In experiments on GaP (zincblende, F-43m), the highest zone-centre phonon is 365 cm⁻¹ (quoted experimental phonon frequency). Within PBE, hexagonal GaP (remark: without LO-TO splitting) is found to have an ω_max(Γ) of 354 1/cm.